## F6 Ga1 Li1 Pd1 (P-31c)
r2SCAN results
ρ: 4.83 g cm⁻³
formation energy with respect to competing phases: -6 meV/atom
atomisation energy per atom: 4.02 eV per atom

## monoclinic V2O3
r2SCAN+U+rVV10 results
computed direct band gap: 0.55 eV
expt.: optical gap 0.66 eV (monoclinic, low-temperature insulating phase)

## Lu1 O4 Ta1 (P21/c)
r2SCAN results
computed band-gap energy: 4.08 eV

## Ni5 Sc1 (P6/mmm)
PBE results
magnetization M: 0.25 μB per atom

## Pb1 Sb2 Te4 (R-3m)
r2SCAN results
magnetization M: 0.00 μB per atom

## Sr2YRuO6 (P21/c)
r2SCAN+rVV10 results
largest site-resolved magnetic moment: 1.59 μ_B
saturation magnetization: 0.00 T
energy gain of the FM state over the most stable alternative spin configuration: -37.7 meV per magnetic atom
expt.: ordered moment 1.85 μB (for Ru, at a low temperature)

## B2 Ba1 O6 Si1 (P21/c)
G₀W₀@r2SCAN (with r2SCAN's spin-orbit coupling added) results
computed min. direct gap (G0W0, incl. SOC): 8.36 eV
computed E_g,dir − E_g (G0W0+SOC): 0.00 eV

## Rb3 Sb7 (R3m)
r2SCAN+rVV10 results
ρ: 4.00 g cm⁻³
formation energy with respect to competing phases: 108 meV/atom
atomisation energy per atom: 2.46 eV per atom

## rock-salt EuO
PBEsol results
Hubbard-I promotion energy of an f electron into empty conduction states: 0.9 eV

## Al1 Cs1 O2 (Cmce)
r2SCAN results
formation energy from the elements: -2.75 eV per atom

## Co2 O8 Sr1 V2 (I41cd)
r2SCAN+U results
largest site-resolved magnetic moment: 2.58 μ_B
saturation magnetization: 0.00 T
energy gain of the FM state over the most stable alternative spin configuration: -14 meV per magnetic atom

## As2 Ba1 Ir1 Pd1 (I4/mmm)
r2SCAN results
atomic volume: 21.9 Å^3/atom

## Ba2 Ca4 Hg1 Sr1 (P4/mmm)
r2SCAN results
magnetization M: 0.00 μB per atom

## V4B3C2 (Cmcm)
PBE results
computed band-gap energy: 0.00 eV

## Pb2Fe(CN)6 (P-3), compare: mixture
RPBE results
RPBE band gap: 3.19 eV

## NaEuGdF6 (P3)
PBE results
magnetization M: 0.00 μB per atom

## As1 Li1 Se2 (P21/c)
r2SCAN+rVV10 results
magnetization M: 0.00 μB per atom

## LuAcWO6 (P6322)
PET-MAD, harmonic (on a structure that the potential relaxed and DFT didn't) results
frequency of the softest zone-centre optic mode with a machine-learning interatomic potential (negative when imaginary): 61 cm⁻¹
ML-potential frequency of the top Gamma-point phonon excluding the LO shift: 771 cm⁻¹
MLIP-predicted frequency of the softest cell-doubling mode (negative for an unstable mode): 35 cm⁻¹
imaginary soft-mode frequency from an ML potential (most negative value, 0 if none): 0 cm⁻¹
maximum phonon frequency (machine-learning potential): 775 cm⁻¹
⟨ω_ph⟩ (ML potential): 325 cm⁻¹

## K1 Mg1 P1 (P-6m2)
r2SCAN results
computed band-gap energy: 1.33 eV

## Hf1 O5 Te1 Zr2 (Pmmn)
r2SCAN results
formation energy from the elements: -3.26 eV per atom

## YO(OH) (Pmn21)
HSE06 results
magnetization M: 0.00 μB per atom

## F6 O2 Ru1 V1 (P21), transition: Néel
r2SCAN linear response results
Weiss constant θ from linear-response J_ij: -472 K
magnon bandwidth from linear-response theory: 140 meV
magnon velocity from linear response: 53.6 km/s

## Cr3 F1 Ir1 O7 (Amm2), double counting: following, kelvin: 600
PBEsol+DMFT at 600 K results
relative DMFT spectral weight of the magnetic ions at the poorer gap edge (taken as 0 for no gap or a gap set by a wide band): 0.0 %
DMFT lasting moment m averaged over the Cr sites: 2.7 μ_B

## Al1 O8 S2 Tl1 (P-3m1)
HSE06 results
atomic volume: 14.9 Å^3/atom